{"compound": "NaCl-type BaS", "system": "+1% uniaxial strain along [001]", "method": "DFT (PBEsol)", "remark": "without LO-TO splitting", "highest-frequency Γ mode without LO–TO splitting [cm⁻¹]": 150, "observed": "unstrained BaS (Fm-3m): highest zone-centre phonon 150 cm⁻¹ (infrared reflection TO mode)"}
{"compound": "InAl₃P₂As₂", "space_group": "No. 25", "method": "HSE06@PBE", "theoretical E_gap [eV]": 1.8}
{"compound": "chalcopyrite AgGaSe₂", "method": "PBEsol+D3", "remark": "doubtful: the gap is so narrow that the bands may be inverted", "hole effective mass (harmonic mean over directions) [m0]": 0.086}
{"compound": "InGaSeTe", "space_group": "Amm2", "method": "DFT (PBE)", "ρ [g/cm3]": 5.603, "⟨dNN⟩ [Å]": 2.713, "lattice parameter a [Å]": 6.589, "lattice constant b [Å]": 11.87, "unit-cell parameter c [Å]": 11.86}
{"compound": "CuSnO2", "space_group": "Imma", "system": "+2% biaxial strain in the (100) plane, other dimensions held", "method": "DFT (PBEsol)", "⟨dNN⟩ [Å]": 2.017, "shortest bond length from O to its first coordination sphere [Å]": 1.940, "first-shell O bond distance (max.) [Å]": 1.940}
{"compound": "BiBr3", "space_group": "P6322", "system": "-4.5% biaxial strain in the (0001) plane", "method": "DFT-LDA", "effective mass of electrons [m0]": 0.55}
{"compound": "AlAs", "method": "GW (G0W0 from PBEsol)", "theoretical smallest direct gap [eV]": 2.930, "observed": "smallest direct gap 3.1 eV (300 K, at Gamma)"}
{"compound": "Rh", "method": "DFT (r2SCAN)", "DOS near EF (about ±0.2 eV) [states/eV per atom]": 1.331, "mean magnitude of the group velocity on the Fermi surface [10⁵ m/s]": 6.057}
{"compound": "InGaAl₂Se₆", "space_group": "No. 6", "method": "DFT (r2SCAN)", "theoretical smallest direct gap [eV]": 1.270}
{"compound": "Ba2TiSnO6", "space_group": "P4/mmm", "system": "at 9 GPa", "method": "DFT (r2SCAN)", "theoretical E_gap [eV]": 2.3}
{"compound": "YScInN₃", "space_group": "No. 156", "system": "-3% uniaxial strain along [0001], other dimensions held", "method": "DFT (PBEsol)", "remark": "without LO-TO splitting", "highest-frequency Γ mode without LO–TO splitting [cm⁻¹]": 604}
{"compound": "Pt2CuZn", "space_group": "Fm-3m", "method": "DFT (PBEsol)", "mean magnitude of the group velocity on the Fermi surface [10⁵ m/s]": 9.709}
{"compound": "HfZr₃Si₄Se₄", "space_group": "No. 107", "system": "on the lattice of HfZr3Si4S4", "method": "DFT (r2SCAN)", "⟨dNN⟩ [Å]": 2.625, "mean distance between the Se site and its first-shell neighbors [Å]": 2.866}
{"compound": "KLiCu₂Br₆", "space_group": "No. 119", "system": "at 1.5 GPa", "method": "DFT (PBEsol)", "DOS near EF (about ±0.2 eV) [states/eV per atom]": 0.262}
{"compound": "TiOsP", "space_group": "P-62m", "method": "DFT-LDA", "DOS near EF (about ±0.2 eV) [states/eV per atom]": 0.724}
{"compound": "NiO", "space_group": "P63mc", "system": "on the lattice of ZnO", "method": "DFT (PBEsol)", "lowest ω_opt(Γ) (< 0 if imaginary) [cm⁻¹]": 71.66}
{"compound": "SnGe2SiO8", "space_group": "Imm2", "system": "at 4 GPa", "method": "mBJ", "hole effective mass (harmonic mean over directions) [m0]": 1.633}
{"compound": "Fe2Re", "space_group": "P63/mmc", "method": "DFT (PBEsol)", "magnetization M [Bohr magnetons per atom]": 0.7}
{"compound": "AuCu₂", "space_group": "No. 164", "system": "-2% uniaxial strain along [0001]", "method": "EAM (force field)", "lowest ω_opt(Γ) (< 0 if imaginary) [cm⁻¹]": 85.69}
{"compound": "ZrMoCN", "space_group": "No. 164", "method": "PW91", "theoretical E_gap [eV]": 0.0}
{"compound": "SrCo2Ge2", "space_group": "I4/mmm", "method": "DFT-LDA", "theoretical E_gap [eV]": 0.0}
{"compound": "Mn3Fe3Sn2N2", "space_group": "P-4m2", "system": "+1.6% biaxial strain in the (100) plane, other dimensions held", "method": "DFT (PBEsol)", "magnetization M [Bohr magnetons per atom]": 1.2}
{"compound": "Zr₂TiPtSi₄", "space_group": "No. 6", "system": "+1% biaxial strain in the (001) plane", "method": "DFT (PBE)", "DOS near EF (about ±0.2 eV) [states/eV per atom]": 0.493, "strain energy [meV per atom]": 1.185, "mean in-plane stress (negative in compression) [GPa]": 0.293}
{"compound": "fluorite SiO₂", "method": "DFT (PBEsol)", "relative total energy (C2/c phase taken as zero) [meV per atom]": 1067}
{"compound": "Ni₄GeSi₃", "space_group": "No. 38", "system": "+0.75% biaxial strain in the (001) plane", "method": "DFT (r2SCAN)", "lattice parameter a [Å]": 3.231, "lattice constant b [Å]": 6.312, "unit-cell parameter c [Å]": 9.335, "ρ [g/cm3]": 6.831, "⟨dNN⟩ [Å]": 2.318, "shortest bond length from Ni to its first coordination sphere [Å]": 2.309}
{"compound": "SbB₃P₄", "space_group": "No. 38", "method": "DFT (r2SCAN)", "DOS near EF (about ±0.4 eV) [states/eV per atom]": 0.258}
{"compound": "W₂MoSi₆", "space_group": "No. 21", "system": "+1% biaxial strain in the (001) plane", "method": "DFT (PBE)", "volume per atom [Å3/atom]": 14}
{"compound": "tetragonal Bi₂Pd", "system": "+1.2% biaxial strain in the (001) plane", "method": "PBE+D3(BJ)", "strain perpendicular to the (001) plane [%]": -1.373}
{"compound": "VSiCSn", "space_group": "R3m", "method": "rev-vdW-DF2", "volume per atom [Å3/atom]": 16}
{"compound": "LuGaO₃", "space_group": "No. 156", "system": "-1.2% biaxial strain in the (0001) plane", "method": "GW (G0W0 from PBE)", "remark": "doubtful", "theoretical smallest direct gap [eV]": 0.260}
{"compound": "delafossite CuRhO₂", "system": "+2.25% shear strain between [0001] and [1-100]", "method": "DFT (r2SCAN)", "remark": "doubtful", "hole effective mass (harmonic mean over directions) [m0]": 2.102}
{"compound": "RbSbP₂", "space_group": "No. 227", "method": "DFT (PBE)", "DOS near EF (about ±0.2 eV) [states/eV per atom]": 0.960}